Simulation summary

| compound | space group | case | functional | remark | result | measured |
|---|---|---|---|---|---|---|
| MoIr4Al3 | P4/mmm | - | DFT-HSE06 | - | enthalpy of formation -0.74 eV/atom | - |
| V2NbMo | P4/mmm | on the lattice of V2NbFe | DFT-PBEsol | - | density of states within about 0.2 eV of the Fermi energy 1.081 states/eV per atom; average band velocity magnitude at EF 4.686 10⁵ m/s | - |
| SrLaAg2P2 | P-3m1 | - | PET-OMAD-S (machine-learned potential) | - | enthalpy of formation -0.83 eV/atom | - |
| Y3Ni2Ag | P4/mmm | - | TASK | - | density of states within about 0.2 eV of the Fermi energy 0.651 states/eV per atom | - |
| RhCu2Al | P4/mmm | - | DFT-r2SCAN | - | density of states within about 0.2 eV of the Fermi energy 0.251 states/eV per atom; average band velocity magnitude at EF 7.124 10⁵ m/s; direction-averaged Drude plasma frequency 5.542 eV; ab-plane unscreened plasma frequency 6.284 eV; Drude ħω_p (c-axis component) 3.628 eV; direction-averaged resistivity scaling figure of merit (ρ0λ) 12.96 10⁻¹⁶ Ω m² | - |
| ZnZrNi2 | P4/mmm | - | DFT-r2SCAN | - | lowest q = 0 optical phonon frequency ν_opt (minus sign if imaginary) 129.6 cm⁻¹ | - |
| YAu3B2 | P6/mmm | - | PET-OMat-S (machine-learned potential) | - | C44 55.29 GPa; Voigt-Reuss-Hill Poisson ratio ν_VRH 0.344; polycrystalline longitudinal sound velocity 4.221 km/s; vt (polycrystal) 2.058 km/s; Debye temperature (elastic) 275.2 K | - |
| Ta2TiMo9 | Immm | - | PET-OMat-S (machine-learned potential) | - | enthalpy of formation -0.11 eV/atom | - |
| 9R-BaRuO3 | R-3m | - | DFT-HSE06 | - | calculated energy band gap 0.00 eV | - |
| HfPdNiCu | Pmmm | - | MS-PBEl | - | V/N 14.1 Å³/atom | - |
| PbCoCu2O4 | P4/mmm | - | DFT-PBEsol | - | C13 43.60 GPa; C33 63.12 GPa; C44 12.92 GPa; maximum atom-resolved spin moment 1.310 μB; Voigt-Reuss-Hill Poisson ratio ν_VRH 0.359; polycrystalline longitudinal sound velocity 4.248 km/s | - |
| La3As2S | Immm | - | SevenNet-0 (machine-learned potential) | - | shear modulus (VRH average) 27.32 GPa; E_VRH 72.33 GPa; Voigt-Reuss-Hill Poisson ratio ν_VRH 0.324; polycrystalline longitudinal sound velocity 4.218 km/s; vt (polycrystal) 2.153 km/s; Debye temperature (elastic) 236.2 K | - |
| ZrS | P4/nmm | -1.6% biaxial strain in the (110) plane | rSCAN | - | density of states within about 0.2 eV of the Fermi energy 0.634 states/eV per atom; E_strain 9.608 meV atom⁻¹; average in-plane stress (σxx + σyy)/2 (tensile > 0) -5.491 GPa | - |
| CaZrO3 | R3c | - | rigid-ion Morse (force field) | - | lowest q = 0 optical phonon frequency ν_opt (minus sign if imaginary) 157.7 cm⁻¹ | - |
| Ag4Cl3Br | I-42m | - | SevenNet-0 (machine-learned potential) | - | enthalpy of formation -0.51 eV/atom | - |
| AlB3N3As | R3m | - | DFT-PBEsol | without LO-TO splitting | highest phonon wavenumber at q = 0 (without LO–TO splitting) 1154 cm⁻¹ | - |
| Rb2TaNbS6 | Imm2 | - | DFT-HSE06 | doubtful: it includes the strain energy of another functional's geometry | enthalpy of mixing ΔH_mix from the Amm2 end members RbNbS3 and RbTaS3 -58.21 meV atom⁻¹ | - |
| Ni3Sn | I4/mmm | - | DFT-r2SCAN | - | V/N 12.6 Å³/atom | Ni3Sn (Fm-3m): volume 13.37 Å³/atom (diffraction) |
| AgGeNO | Pmc21 | - | mBEEF | - | electron effective mass 0.39 m0 | - |
| Ba2LuO3Cl | P4/nmm | - | DFT-PBEsol | - | C13 41.02 GPa; C33 105.2 GPa; C44 27.00 GPa; Voigt-Reuss-Hill Poisson ratio ν_VRH 0.285; polycrystalline longitudinal sound velocity 4.301 km/s; vt (polycrystal) 2.358 km/s | - |
| CuAg2Al | I4/mmm | on the lattice of CuAg2In | optB88-vdW | - | lowest q = 0 optical phonon frequency ν_opt (minus sign if imaginary) 43.08 cm⁻¹ | - |
| sinoite (Si2N2O) | - | - | OFR2 | - | calculated smallest direct gap 4.986 eV | - |
| Zr2FeAl3 | R-3m | - | DFT-PBEsol | - | net spin moment 0.25 μ_B/atom | - |
| BaSeO3 | P21/m | - | HSE06+BSE | - | binding energy of the lowest zero-momentum exciton 1.015 eV; spectral position of the lowest-energy bright exciton 4.284 eV; refractive index at 589 nm including excitonic effects 1.950 | - |
| CsCaLaCl6 | P312 | - | DFT-PBEsol | - | shear modulus (VRH average) 4.35 GPa; E_VRH 11.61 GPa; C11 24.54 GPa; C12 15.29 GPa; C13 8.02 GPa | - |
| In2GaP2As | I-4m2 | - | DFT-r2SCAN | - | unit cell dimension a 4.105 Å; unit-cell edge length c 17.56 Å; calculated density 4.897 g/cc; mean NN distance 2.492 Å; shortest P–neighbor distance in the first coordination shell 2.417 Å; largest P–ligand distance in the first coordination shell 2.550 Å | - |
| V | Pm-3n | - | DFT-r2SCAN | - | calculated density 6.242 g/cc; mean NN distance 2.454 Å; unit cell dimension a 4.768 Å; smallest separation between any vanadium atom and another atom 2.384 Å | V (bcc, Im-3m): density 6.11 g/cm³ |
| SrAgGe3 | Fmm2 | - | DFT-r2SCAN | - | density of states within about 0.4 eV of the Fermi energy 0.261 states/eV per atom | - |
| CdMgPt2Al | I-4m2 | - | DFT-HSE06 | - | calculated energy band gap 0.00 eV | - |
| Pt2CoIn | P4/mmm | - | DFT-PBEsol | - | polycrystalline longitudinal sound velocity 4.425 km/s; vt (polycrystal) 2.192 km/s; Debye temperature (elastic) 297.1 K | - |
| NaInCl4 | I-4 | - | DFT-PBEsol | - | lowest q = 0 optical phonon frequency ν_opt (minus sign if imaginary) 14.70 cm⁻¹ | - |
| Bi3SbIn4O12 | Pm | - | r2SCAN+D4 | - | average high-frequency dielectric constant 5.613; directionally averaged long-wavelength refractive index 2.369 | - |